compound	symmetry	system	theory	remark	volume per atom [A^3/atom]	experiment
In3Ga3N3PAs2	P1	at 3 GPa	SevenNet-l3i5 (machine-learned potential)	-	18.2	-
C2H8FN4O4P	Cc	-	r2SCAN+rVV10	-	9.0	volume 9.40 Å³/atom (120 K, diffraction)
InFeTiO5	P-1	-	PBE+U	-	11.6	-
C14 Laves phase TiCr2	-	at 3 gigapascals	DFT (r2SCAN)	-	13.1	TiCr2 (P63/mmc) at ambient pressure: volume 14.05 Å³/atom (diffraction)
Zr3TaC2N2	R-3m	+1% (0001) biaxial strain	DFT-PBEsol	-	12.0	-
ordered Sc2S2Te0.5Se0.5	C2/m	-	HSE06+D3	-	23.9	-
Zr3GeO8	I-42m	-	MACE-MPA-0+D3(BJ) (machine-learned potential)	-	11.2	volume 10.91 Å³/atom (diffraction)
V2Pd3	I4/mmm	-	DFT (r2SCAN)	-	14.1	-
Ta2GaSi	P6_3/mmc	-	DFT (r2SCAN)	-	17.4	-
BaAl2TiO6	P4/mmm	-	DFT-PBEsol	-	10.2	-
TiNbMo2S8	P-6m2	-	rev-vdW-DF2	-	18.4	-
K2AcBiS4	P2/m	-	PET-MAD-S 1.6 (machine-learned potential)	-	29.1	-
Ca2Ag2GaSn3	Cm	at 0.5 gigapascals	r2SCAN+SOC	-	23.6	-
K2SnHfSe4	Cmmm	P2/m-ordered, unlike-pair fraction 62%	PET-OMat-S (machine-learned potential)	-	29.1	-
PdNi8CuSn2	P3m1	-	r2SCAN+rVV10	-	12.3	-
Ta3W13	Amm2	+1% [010] uniaxial strain	PET-MAD-S 1.6 (machine-learned potential)	-	16.4	-
C7H12Cl6N6O6	C2	at 2 gigapascals	HSE06+D3(BJ)	-	10.8	C7H12Cl6N6O6 (C2) at ambient pressure: volume 12.30 Å³/atom (295 K, diffraction)
carbon dioxide	R-3c	at 4 gigapascals	DFT (LDA)	-	10.4	CO2 (Pa-3) at ambient pressure: volume 14.82 Å³/atom (150 K, diffraction)
Sr4MgSe5	I4/mmm	-	MACE-MPA-0 (machine-learned potential)	-	29.5	-
La4CoBiSb	Amm2	-1.5% [100] uniaxial strain	DFT (r2SCAN)	-	30.1	-
LaY3Co2In2	Cm	+2% biaxial strain in the (001) plane	DFT (r2SCAN)	-	25.3	-
RuNi3Co3Al	R3m	-	DFT-PBEsol	-	11.2	-
La3FeO6	Cmc2_1	moments aligned ferromagnetically	DFT-PBEsol	-	15.4	-
KAgHgS2	C2/m	-	DFT-PBEsol	-	26.3	-
Ag2HgGeS2Se2	Fmm2	-	DFT (r2SCAN)	-	24.8	-
Li2TeF6	P-31m	P-31m-ordered, unlike-pair fraction 67%	hybrid DFT (HSE06)	-	11.6	-
Hf4Ru5Li	P4/mmm	-	r2SCAN+SOC	-	16.0	-
TaRu	P4/nmm	-	SCAN+rVV10	-	15.7	TaRu (P4/mmm): volume 15.79 Å³/atom (diffraction)
ordered As2Se0.25S1.25Te1.5	Pm	-	r2SCAN+D3(BJ)	-	25.3	-
Cr2Fe	P-3m1	-	PET-OMat-S (machine-learned potential)	-	11.4	-
IrMn	P4/mmm	-	DFT (LDA)	-	12.3	volume 13.53 Å³/atom (diffraction)
C6H5ClN2	P-1	-	HSE06+D3(BJ)	doubtful: the cell isn't fully relaxed	11.5	volume 12.61 Å³/atom (123 K, diffraction)